Simulation summary

Within r2SCAN, Cd$_{2}$Hg$_{4}$Hf$_{6}$Sc$_{15}$B$_{36}$ (C2/m, no. 12) is found to have a volume of 11.7 Å³/atom.
A neutral vacant Ca site ($\mathrm{Vac_{Ca}}$) in RhCaTe$_{3}$ (P2$_{1}$/c, no. 14) (calcium-rich environment) was studied in r2SCAN, where its defect formation energy equals 4.36 eV.
A (201) slab of Al$_{2}$TeO$_{6}$ (Pnma, no. 62) was studied in r2SCAN, where its surface energy equals 1.49 J/m2.
Within r2SCAN, Ti$_{3}$Sc$_{3}$La$_{5}$O$_{18}$ (P-1, no. 2) is found to have an energy of formation of -3.70 eV/atom.
Within RPBE, the (001) surface of Ta4Ru5 (I4/mmm) (slab: large) is found to have an adsorption energy of H by RPBE of -0.44 eV.
Within HSE06 with spin-orbit coupling where it matters, at 300 K, alpha-SrHPO$_{4}$ (carriers: electrons) is found to have a density-of-states mass of the electrons in HSE06 of 0.49 mₑ.
TiTl$_{2}$O$_{3}$ (P2$_{1}$, no. 4) was studied in r2SCAN, where its net moment equals 0.00 μB/atom.
Within r2SCAN, a (112) slab of Zn$_{3}$Li$_{2}$K$_{2}$S$_{5}$ (I-4, no. 82) is found to have a surface energy of 0.40 J/m2.
Within r2SCAN, Hf3Zr2Si4 (P41212) is found to have a shear modulus of 96 GPa and a Young's modulus of 237 GPa.
Within r2SCAN, anduoite (RuAs$_{2}$) is found to have an energy of formation of -0.46 eV/atom.
Within r2SCAN, PbCdPtPd (Cmcm, no. 63) is found to have a density of 13.45 g/cm³, a cohesive energy of 3.75 eV/atom and a states at Fermi level of 0.32 per eV per atom.
Within r2SCAN+rVV10, a (0001) slab of AcO (P3m1, no. 156) is found to have a surface energy of 0.35 J/m2.
WZn$_{3}$N$_{4}$ (Pmn2$_{1}$, no. 31) was studied in HSE06, where its calculated least direct gap equals 4.04 eV, its calculated band gap with spin-orbit coupling equals 3.83 eV, its density equals 7.36 g/cm³ and its energy above competing phases equals -126 meV/atom. In experiments on WZn3N4 (Pmn21), the band gap is 4.0 eV (powder, diffuse reflectance).
AlU$_{2}$C (P6$_{3}$/mmc, no. 194) was studied in r2SCAN, where its volume equals 17.6 Å³/atom.
Within r2SCAN+rVV10, GaAl5Sb2As4 (P-4m2) is found to have an energy of formation of -0.45 eV/atom.
Sr$_{3}$O$_{2}$Te (Immm, no. 71) was studied in r2SCAN+rVV10, where its energy of formation equals -2.68 eV/atom.
Within HSE06 (on a learned potential's structures, which DFT didn't relax again where its forces were small, with any size correction from that potential's own relaxations, and in HSE06's lattice), SnMnO$_{4}$ (Cmmm, no. 65) is found to have a migration barrier for interstitial H in all three directions, by HSE06 of 1.67 eV.
Within HSE06, BaSrSF2 (P3m1) is found to have a calculated band gap of 3.79 eV.
hexagonal MoTe$_{2}$ was studied in HSE06, where its calculated least direct gap equals 1.38 eV and its calculated band gap with spin-orbit coupling equals 1.21 eV. In experiments on it, the smallest direct gap is 1.06 eV (roughly, as the A exciton's energy, at an unstated temperature, by spectroscopic ellipsometry, on exfoliated multilayer flakes) and the band gap is 1.0 eV (2H, indirect, bulk).
Within r2SCAN+rVV10, Bi7Se11 (R-3m) is found to have an energy of formation of -0.39 eV/atom.
Zr$_{2}$BaN$_{3}$ (P-3m1, no. 164) was studied in r2SCAN, where its bulk modulus equals 167 GPa.
Within r2SCAN+rVV10, SnCs$_{2}$Se$_{2}$S (C2/m, no. 12) is found to have an energy of formation of -1.13 eV/atom.
calcium hexafluorosilicate (No. 176) was studied in HSE06, where its calculated band gap equals 9.88 eV.
Li4Sn (I4/m) was studied in LDA, where its mean surface energy of the equilibrium shape equals 0.61 J/m², its share of the equilibrium shape on its main form of face equals 51 %, its flatness of the equilibrium shape equals 1, its elongation of the equilibrium shape equals 1.01, its sphericity of the equilibrium shape equals 0.90 and its formation energy of a 5 nm particle equals -0.319 eV per atom.